Simulation summary

trigonal CaAl2C2 in P-3m1, at 4 GPa | r²SCAN | V/N 13 A^3/atom
Ag2S in Cmcm | r²SCAN | V/N 20 A^3/atom; vs observed: Ag2S (P21/c): volume 18.95 Å³/atom (diffraction)
cubic Rb2ZrBr6 in Fm-3m | rev-vdW-DF2 | V/N 34 A^3/atom
rhombohedral BaZrO3 in R-3 | vdW-DF3-opt1 | V/N 16 A^3/atom; vs observed: BaZrO3 (Pm-3m): volume 14.73 Å³/atom (diffraction)
triclinic ZnTiO3 in P-1, +2% equibiaxial strain in (001) | r²SCAN | V/N 14 A^3/atom
tetragonal PtS, -0.5% axial strain in the [100] direction | rev-vdW-DF2 | V/N 19 A^3/atom; vs observed: unstrained PtS (P42/mmc): volume 18.36 Å³/atom (diffraction)
GePbSi3C4Sn in P1 | r²SCAN | V/N 15 A^3/atom
Rh4Ni in I4/m, at 10 GPa | GGA-PBEsol | V/N 13 A^3/atom
tetragonal YZn2Ge in P4/mmm, +0.8% equibiaxial strain in (001) | PET-OMAD-S (machine-learned potential) | V/N 18 A^3/atom
monoclinic AlGa3N2PAs in Cm | HSE | V/N 16 A^3/atom
rhombohedral Hf3Al5B in R32 | OFR2 | V/N 16 A^3/atom
tetragonal Ti3HfCu2 in P4/mmm | optPBE-vdW | V/N 16 A^3/atom
hexagonal TiRhSi in P63/mmc | GGA-PBEsol | V/N 14 A^3/atom
Nb2AuC in R-3m | r2SCAN+SOC | V/N 15 A^3/atom
orthorhombic RuB2, +1% equibiaxial strain in (100) | HSE | V/N 9 A^3/atom; vs observed: unstrained RuB2 (Pmmn): volume 8.97 Å³/atom (diffraction)
hexagonal RbCdP in P-6m2 | GGA-PBEsol | V/N 29 A^3/atom
NaAlPH in P63mc, at 2.5 GPa | DFT-LDA | V/N 16 A^3/atom
tetragonal Co4Al3Ge in P4/mmm, -2% equibiaxial strain in (001) | MACE-MPA-0 (machine-learned potential) | V/N 11 A^3/atom
cubic Mg2SiO4 in Fd-3m | optB88-vdW | V/N 10 A^3/atom; vs observed: volume 9.36 Å³/atom (diffraction)
monoclinic Na2NiZnO4 in P2/m, -2.4% axial strain in the [100] direction | HISS | V/N 10 A^3/atom
trigonal La2S3 in P-3m1 | r²SCAN | V/N 27 A^3/atom; vs observed: La2S3 (Pnma): volume 25.78 Å³/atom (diffraction)
orthorhombic Ga2TaAsO8 in Cmmm | HISS | V/N 10 A^3/atom
CoNiB2 in Amm2, at 12 GPa | PET-OMat-S (machine-learned potential) | V/N 8 A^3/atom
cubic NbVMo2 in F-43m | GGA-PBEsol | V/N 15 A^3/atom